Simulation summary

Experiment gives CdTe (P63mc) a band gap of 1.47 eV (film, UV-Vis absorption). According to LDA, wurtzite CdTe (space group P63mc) has a calculated smallest direct gap of 0.387 eV.
According to LDA, Cu6 Ta1 Ti1 (space group Pmm2) has a mean density of states in a window of roughly ±0.2 eV centred on EF of 0.492 states/eV per atom.